DFT results

With PBE+D3(BJ), we obtain for Al2 N1 P1 (Amm2) (remark: doubtful) a lattice parameter along the a axis of 3.785 Å and a lattice constant b of 5.172 Å.
Calculations on Ba1 Co1 O1 S1 (Cmcm) with RPBE (remark: doubtful: it includes the strain energy of another functional's geometry) yield an E_f of -1.33 eV per atom.
Calculations on tetragonal lithium indate with PET-OMat-S (machine-learned potential) yield an atomic volume of 11.4 Å³ per atom.
Calculations on a two-dimensional (2D) nanosheet of Bi2 Sb2 Se1 Te5 (+3% uniaxial strain along a shortest lattice vector, other dimensions held) with RPBE yield a CBM depth below vacuum of 4.57 eV.
Calculations on Re1 S8 Sn2 W1 (P3m1) with PET-OMat-S (machine-learned potential) (remark: doubtful: it includes the strain energy of another functional's geometry) yield an E_f of -0.22 eV per atom.
Calculations on Al1 In3 O6 (R3) (-0.8% biaxial strain in the (0001) plane) with LDA yield an E_strained − E_unstrained of 1.950 meV/atom and a mean biaxial stress (tension positive) of -3.199 GPa.
With GGA-PBE, we obtain for HfZrSe4 (P21/m) (-1% uniaxial strain along [100]) a theoretical band gap Eg of 0.63 eV.
With GGA-PBE, we obtain for rhombohedral lanthanum aluminum oxide (R3̄c) (+2% biaxial strain in the (0001) plane) an atomic volume of 11.6 Å³ per atom. In the lab, unstrained LaAlO3 (R-3c) shows a volume of 11.05 Å³/atom (diffraction).
With LAK, we obtain for N2 Sc1 Y1 (Cm) a directionally averaged hole effective mass (harmonic mean) of 0.385 m₀.
With GGA-PBE, we obtain for Mo1 N5 Ti4 (R3̄m) a lattice parameter along the a axis of 2.996 Å, a c of 37.39 Å, a mass density of 6.125 g/cm^3, an average nearest-neighbor distance ⟨dNN⟩ of 2.122 Å, a minimum first-shell coordination distance d_min of Ti of 2.106 Å and a longest Ti–X distance (X = first-shell neighbor) of 2.129 Å.
Calculations on Ce2Al2GeSi (Imm2) (-2% uniaxial strain along [001]) with GGA-PBE yield a magnetic moment of 0.31 μ_B/atom.
With RPBE, we obtain for Y6ScGaN8 (C2/m) a directionally averaged hole effective mass (harmonic mean) of 0.424 m₀.
With GGA-PBEsol, we obtain for LaMn2Li3 (P6/mmm) a lattice parameter along the a axis of 5.170 Å, a c of 4.869 Å, a mass density of 3.971 g/cm^3, an average nearest-neighbor distance ⟨dNN⟩ of 2.742 Å, a minimum first-shell coordination distance d_min of La of 2.985 Å and a longest La–X distance (X = first-shell neighbor) of 2.985 Å.
Calculations on Ga4AlAs5 (R3m) with GFN1-xTB (tight binding) yield a bulk modulus B0 of 56 GPa.
With GW (G0W0 from PBE), we obtain for Al3InP4 (P-43m) a theoretical band gap Eg of 2.30 eV.
With r²SCAN, we obtain for Ag6 Au1 Pd1 (P4/mmm) an atomic volume of 17.0 Å³ per atom.
Calculations on Cu2 In1 O4 Sc1 (P312) with GGA-PBEsol yield an E_f of -1.74 eV per atom.
With GGA-PBE, we obtain for Pb2 S1 Se1 (R3̄m) a lattice parameter along the a axis of 4.321 Å, a c of 21.17 Å, a mass density of 7.646 g/cm^3 and an average nearest-neighbor distance ⟨dNN⟩ of 3.037 Å.
With GGA-PBE, we obtain for B4 N1 P3 (R3m) (remark: without LO-TO splitting) a highest optical phonon frequency at Γ of 959 cm⁻¹.
With optB88-vdW, we obtain for Al6 As3 P1 Sb2 (P3m1) (at 6 GPa) a theoretical direct gap Eg,dir of 0.610 eV.
Calculations on NbW3S3Se5 (Pm) (+3.6% biaxial strain in the (001) plane, other dimensions held) with GFN1-xTB (tight binding) yield a mean density of states in a window of roughly ±0.4 eV centred on EF of 0.303 states/eV per atom, an E_strained − E_unstrained of 26.40 meV/atom and a mean biaxial stress (tension positive) of 6.034 GPa.
Calculations on Hf3 S5 Se1 (P3m1) with r²SCAN+rVV10 yield an electron band mass of 0.60 m₀.
With GGA-PBE, we obtain for Ni1 O9 P3 Rb1 (R3) (on the lattice of KNiP3O9) an average nearest-neighbor distance ⟨dNN⟩ of 1.661 Å and a Rb-site bond length averaged over the 9 nearest neighbours of 2.959 Å.
With GGA-PBE, we obtain for Na6 Sn2 Zn1 (C2/m) a mean density of states in a window of roughly ±0.2 eV centred on EF of 0.106 states/eV per atom.